Simulation summary

CaFePuO6 [P-31c] by r2SCAN+U → mean atomic volume 13 Å^3/atom
YSnBr5 [P21/m] by r2SCAN+rVV10 → mean atomic volume 31 Å^3/atom
Sc2Zr2Co3 [I213] by r2SCAN meta-GGA → mean atomic volume 17 Å^3/atom
Na3NbBr7 [Cm] by r2SCAN+rVV10 → mean atomic volume 33 Å^3/atom
RhAuZn2 [I4/mmm] by r2SCAN meta-GGA → mean atomic volume 14 Å^3/atom
NaTlWCl6 [P-31c] by r2SCAN+U+rVV10 → mean atomic volume 29 Å^3/atom
K4ScNp3O12 [Im-3m] by r2SCAN meta-GGA → mean atomic volume 15 Å^3/atom
La2Ru5Si4 [Fmmm] by r2SCAN meta-GGA → mean atomic volume 18 Å^3/atom
RaLa2Cr2O7 [I4/mmm] by r2SCAN+U → mean atomic volume 13 Å^3/atom
CaY3Rh4 [P4/mmm] by r2SCAN meta-GGA → mean atomic volume 20 Å^3/atom
MnPS [P21/c] by r2SCAN meta-GGA → mean atomic volume 15 Å^3/atom
C8H24FeGe4N2S10 [I-4] by r2SCAN+rVV10 → mean atomic volume 13 Å^3/atom
BiSn3S6 [P21/m] by r2SCAN+rVV10 → mean atomic volume 24 Å^3/atom
Ca2Co2P2N [C2/m] by r2SCAN meta-GGA → mean atomic volume 15 Å^3/atom
C4H14Br4N2Pd [P21/c] by r2SCAN+rVV10 → mean atomic volume 11 Å^3/atom
C10H10Br2Cl4N2O2U [C2/m] by r2SCAN+rVV10 → mean atomic volume 14 Å^3/atom [experimental value: volume = 15.11 Å³/atom (293 K, diffraction)]